{"formula": "O9 Sr3 Ti2 Zr1", "sg": "P3̄m1, trigonal", "xc": "HSE03", "calculated min. direct gap [eV]": 3.682}
{"formula": "C2 N3 Nb6 O1", "sg": "Cm, monoclinic", "xc": "r²SCAN", "minimum optical phonon frequency ω_min at the Γ point (imaginary modes negative) [1/cm]": 183.9}
{"formula": "Ag2 Ba1 Ca1 F2 Te2", "sg": "P4mm, tetragonal", "xc": "r²SCAN", "volume [Å3/atom]": 23.0}
{"formula": "Ga2 Hf1", "sg": "Cmcm, orthorhombic", "xc": "r²SCAN", "volume [Å3/atom]": 17.7, "expt.": "Ga2 Hf1 (I41/amd): volume = 17.36 Å³/atom (diffraction)"}
{"formula": "NbNi4Al5", "sg": "P4/mmm", "xc": "PBEsol+DMFT", "calculated electronic band gap [eV]": 0.00}
{"formula": "Mo2 S3 Te1", "sg": "Pm, monoclinic", "xc": "HSE06+D3(BJ)", "minimum optical phonon frequency ω_min at the Γ point (imaginary modes negative) [1/cm]": 134.1}
{"formula": "ZrMoTiTe6", "sg": "R3", "xc": "SevenNet-0 (machine-learned potential)", "remark": "doubtful: it includes the strain energy of another functional's geometry", "ΔEf [eV/atom]": -0.63}
{"formula": "copper germanium telluride (Cu₂GeTe₃)", "sg": "Imm2, orthorhombic", "case": "-2.25% uniaxial strain along [001], other dimensions held", "xc": "PBEsol", "remark": "without LO-TO splitting", "highest-frequency Γ mode without LO–TO splitting [1/cm]": 223}
{"formula": "Mg1 S1 Se4 Zn4", "sg": "I4̄m2, tetragonal", "case": "+2% uniaxial strain along [001]", "xc": "LDA", "total energy per atom referenced to zero strain [meV atom⁻¹]": 1.366, "σ_uniaxial (tensile > 0) [GPa]": 1.006}
{"formula": "Ni3Sn4", "sg": "C2/m", "case": "+3.6% shear strain between [010] and [100]", "xc": "LDA", "calculated electronic band gap [eV]": 0.00, "expt.": "unstrained Ni3Sn4 (C2/m): band gap = 0 eV (metallic, no gap)"}
{"formula": "α-bismuth triselenide", "case": "+2.4% uniaxial strain along [11-20]", "xc": "r2SCAN+D3(BJ)", "total energy per atom referenced to zero strain [meV atom⁻¹]": 3.265, "σ_uniaxial (tensile > 0) [GPa]": 1.498}
{"formula": "Ba2MgS2Cl2", "sg": "I4/mmm", "xc": "r²SCAN", "ε(0)": 18.1}
{"formula": "C1 Ga1 Nb1 Ti1", "sg": "P6̄m2, hexagonal", "xc": "rMS-RPBEl", "ΔEf [eV/atom]": -0.74}
{"formula": "Al1 Bi3 Ga2", "sg": "Pmm2, orthorhombic", "xc": "PBEsol", "ΔEf [eV/atom]": 0.08}
{"formula": "B2 ruthenium aluminide", "sg": "Pm3̄m, cubic", "case": "-1.2% uniaxial strain along [001]", "xc": "r²SCAN", "near-Fermi-level density of states (DOS, window half-width ≈ 0.2 eV) [states/eV per atom]": 0.753, "average Fermi velocity [10⁵ m/s]": 5.836, "unscreened plasma energy averaged over polarisation directions [eV]": 8.088, "basal-plane Drude plasma energy ħω_p [eV]": 8.071, "intraband plasma frequency ωp (E ∥ c) [eV]": 8.121, "ρ0λ averaged over transport directions [10⁻¹⁶ Ω m²]": 5.486}
{"formula": "HfVW2", "sg": "F-43m", "case": "on the lattice of NbVW2", "xc": "r²SCAN", "mean nearest-neighbour (NN) spacing [angstrom]": 2.732, "⟨d⟩ from the Hf site to its 8 NNs [angstrom]": 2.732}